We ran r2SCAN+rVV10 on orthorhombic tin(II) chloride phosphate (Ama2, orthorhombic) and found that its ρ_calc is 4.41 g/cc, its decomposition energy (negative if stable) is -14 meV atom⁻¹ and its cohesive energy of the solid is 4.79 eV/atom.
We ran r²SCAN on Y2CuO4 (I4/mmm) and found that its ρ_calc is 5.90 g/cc, its decomposition energy (negative if stable) is 28 meV atom⁻¹ and its cohesive energy of the solid is 6.31 eV/atom.
When monoclinic K4HgO3 (C2/m, monoclinic) is calculated with r²SCAN, the net spin moment is 0.00 μ_B/atom.
We ran r²SCAN on LiCuF4 (P-3) and found that its site magnetic moment (max.) is 1.15 μ_B and its magnetization is 0.13 T.
We ran PBE on LiB9 (P63/mmc) and found that its atomic volume is 7.5 Å^3/atom.
When NH3BH3 (Pmn21) is measured, the volume is 8.22 Å³/atom (200 K, diffraction). When orthorhombic ammonia borane is calculated with PBE, the atomic volume is 9.1 Å^3/atom.
We ran r²SCAN on AlB2-type uranium diboride (remark: the magnetic order is undecided) and found that its site magnetic moment (max.) is 1.02 μ_B, its magnetization is 0.42 T, its magnitude of the spin polarisation P at the Fermi energy is 20 % and its ferromagnetic stabilization energy relative to the lowest competing magnetic order is 2 meV per magnetic atom.
When cubic Ba2FeSbO6 (Fm-3m, cubic) is calculated with r²SCAN, the site magnetic moment (max.) is 3.91 μ_B, the magnetization is 0.00 T and the ferromagnetic stabilization energy relative to the lowest competing magnetic order is -65 meV per magnetic atom.
We ran PBE on orthorhombic GdPd2Si (Pnma, orthorhombic) and found that its atomic volume is 18.1 Å^3/atom.
When orthorhombic MnFeSiO4 (Ima2, orthorhombic) is calculated with r2SCAN+U, the E_form is -2.33 eV/atom.
When tetragonal RbPb2ClF4 (P4/mmm, tetragonal) is calculated with PBEsol, harmonic, the PBEsol frequency of the lowest zone-center optical mode (imaginary given as negative) is 27 cm⁻¹, the highest Γ-point phonon frequency without LO-TO splitting (PBEsol) is 335 cm⁻¹, the lowest cell-doubling zone-boundary phonon frequency from PBEsol (imaginary frequencies given as negative) is 8 cm⁻¹, the PBEsol minimum phonon frequency ω_min (negative if imaginary, otherwise set to 0) is 0 cm⁻¹, the ω_max (PBEsol phonons) is 355 cm⁻¹ and the average phonon wavenumber in GGA-PBEsol is 155 cm⁻¹.
We ran r²SCAN on orthorhombic gadolinium borate (Pnma, orthorhombic) and found that its ρ_calc is 6.47 g/cc, its decomposition energy (negative if stable) is 36 meV atom⁻¹ and its cohesive energy of the solid is 7.02 eV/atom.
We ran r²SCAN on monoclinic Ba3Sn2O5(OH)4 (C2/m, monoclinic) and found that its E_form is -2.05 eV/atom.
We ran r2SCAN+U on monoclinic Ba2Fe4Cr2O11 (C2, monoclinic) and found that its site magnetic moment (max.) is 3.69 μ_B, its magnetization is 0.00 T and its ferromagnetic stabilization energy relative to the lowest competing magnetic order is -221 meV per magnetic atom.
We ran r²SCAN on rhombohedral RbSb2O3I (R3m, rhombohedral) and found that its ρ_calc is 4.46 g/cc, its decomposition energy (negative if stable) is 13 meV atom⁻¹ and its cohesive energy of the solid is 3.72 eV/atom.
We ran r²SCAN on cubic LiCaN (F-43m, cubic) and found that its calculated band gap Eg is 2.78 eV.
When monoclinic zirconium tetrafluoride (P21/c, monoclinic) is calculated with HSE06, the calculated band gap Eg is 7.85 eV.
We ran r2SCAN+U on Li5Co2MnO8 (P-1) and found that its atomic volume is 8.1 Å^3/atom.
When LiCuB2Se4 (I-4) is calculated with HSE06, the atomic volume is 17.2 Å^3/atom.
We ran r²SCAN on Cs5Ni4O9 (Imm2) and found that its E_form is -1.25 eV/atom.
When hexagonal La3BeCrS7 (P63, hexagonal) is calculated with r²SCAN, the net spin moment is 0.00 μ_B/atom.
When LiCrF5 (P21/c) is calculated with r2SCAN+U, the ρ_calc is 3.38 g/cc.
We ran r2SCAN+rVV10 on monoclinic AgGaCl5 (C2/m, monoclinic) and found that its atomic volume is 26.5 Å^3/atom.
We ran a test of r2SCAN+U's magnetic order (no splitting calculated) on monoclinic iron(II) fluoride (C2/m, monoclinic) and found that its average altermagnetic spin splitting (HSE06) is 0.000 eV.